Q: What does PET-OMat-S (machine-learned potential) give for chalcopyrite BeGeN₂ (remark: without LO-TO splitting)?
A: The top zone-centre optical mode is 741 1/cm.

Q: What does WC give for Ru₄NiAu (P4/mmm) (remark: doubtful)?
A: The net magnetization is 0.0 μ_B/atom.

Q: What does PBEsol give for Ga3NPSb (P3m1)?
A: The mean density of states in a window of roughly ±0.2 eV centred on EF is 0.178 states/eV per atom, the Voigt–Reuss–Hill shear modulus is 32.20 GPa, the Young's modulus E in the Hill approximation is 84.63 GPa, the second-order elastic constant C11 is 115.3 GPa, the second-order elastic constant C12 is 55.54 GPa and the second-order elastic constant C13 is 47.22 GPa.

Task: estimate the mBEEF result for Cu2In4BiSbTe4 (C222).
Answer: formation energy from the elements -0.3 eV per atom

Q: What does r2SCAN give for Y₂SiS (I4₁/amd)?
A: The density ρ is 4.243 g/cm³, the mean nearest-neighbour distance is 2.852 angstrom, the unit-cell parameter a is 5.705 angstrom, the lattice parameter c is 11.45 angstrom and the average S-site bond length (6 nearest neighbors) is 2.855 angstrom.

Q: What does HSE06 give for Mg2ScCu (I4/mmm)?
A: The lowest optical phonon frequency at Γ (imaginary shown as negative) is 67.98 1/cm.

Q: What does r2SCAN give for CsRbK₂BeAs₂ (R3m)?
A: The average volume per atom is 38 A^3/atom.

Q: What does rVV10 give for Sb₂AsS₂ (C2/m)?
A: The average volume per atom is 26 A^3/atom.
Experiment gives it a volume of 24.04 Å³/atom (diffraction).

Q: What does r2SCAN give for Cu₂ZrP₂ (P3̄m1) (+4.5% uniaxial deformation along [0001], cell otherwise fixed)?
A: The mean nearest-neighbour distance is 2.397 angstrom, the shortest bond length from P to its first coordination sphere is 2.315 angstrom and the longest center-to-vertex distance in the P coordination polyhedron is 2.723 angstrom.

Q: What does MACE-MPA-0+D3(BJ) (machine-learned potential) give for Sr₃Lu₄O₉ (R32)?
A: The average volume per atom is 15 A^3/atom.

Q: What does optB86b-vdW give for Au₅InSb (P4/mmm)?
A: The formation energy from the elements is 0.0 eV per atom.

Q: What does LDA give for K₂MoF₅ (P4/mmm) (remark: not the ground state)?
A: The lowest optical phonon frequency at Γ (imaginary shown as negative) is -35.99 1/cm.

Task: estimate the WC result for SC16 GaAs (Pa3̄) (remark: doubtful: it includes the strain energy of another functional's geometry).
Answer: formation energy from the elements -0.2 eV per atom
Measurements on GaAs (F-43m) find a formation enthalpy of -17 kcal/mol (298 K).

Task: estimate the PBEsol result for ZnZrO₃ (R3̄) (remark: doubtful).
Answer: mh* (harmonic average over directions) 1.700 mₑ

Task: estimate the r2SCAN result for K₄HCl₂Br (P2/m).
Answer: density ρ 2.057 g/cm³, mean nearest-neighbour distance 3.108 angstrom, unit-cell parameter a 7.695 angstrom, lattice constant b 4.445 angstrom, lattice parameter c 7.711 angstrom and lattice angle β of the conventional cell 109.4 °

Q: What does PBEsol give for BaLa₂Se₃ (P3̄m1) (remark: without LO-TO splitting)?
A: The top zone-centre optical mode is 183 1/cm.